{"formula": "GeSc₂SeTe₃", "sg": "Imm2", "xc": "PET-OMat-S (machine-learned potential)", "remark": "without LO-TO splitting", "top zone-centre optical mode [cm-1]": 226}
{"formula": "TiSSe", "case": "nanosheet", "xc": "PBEsol", "vacuum work function [eV]": 5.61}
{"formula": "LiMgPdHg", "sg": "F4̄3m", "xc": "PET-OMat-S (machine-learned potential)", "mean atomic volume [Å3/atom]": 17.4}
{"formula": "Ti2TaNbN4", "sg": "Pmm2", "xc": "rVV10", "N(E) within ~0.2 eV of E_F [states/eV per atom]": 0.424}
{"formula": "Sc₂InGaN₄", "sg": "Fmmm", "xc": "LDA", "mean atomic volume [Å3/atom]": 10.9}
{"formula": "FePdPt₂", "sg": "P4/mmm", "case": "at the lattice parameters of FePdNi₂", "xc": "LDA", "N(E) within ~0.2 eV of E_F [states/eV per atom]": 1.188, "spin polarization near the Fermi level [%]": -38.12, "maximum atom-resolved spin moment [μ_B]": 2.589}
{"formula": "Cs2FeO2", "sg": "Ibam", "xc": "r2SCAN", "magnetic moment [μ_B/atom]": 0.00}
{"formula": "chromium(III) vanadate", "sg": "P4̄2₁m", "case": "+1.2% (100) biaxial strain", "xc": "PET-OMat-S (machine-learned potential)", "mean atomic volume [Å3/atom]": 10.4, "measured": "unstrained CrVO4 (Cmcm): volume 11.38 Å³/atom (diffraction)"}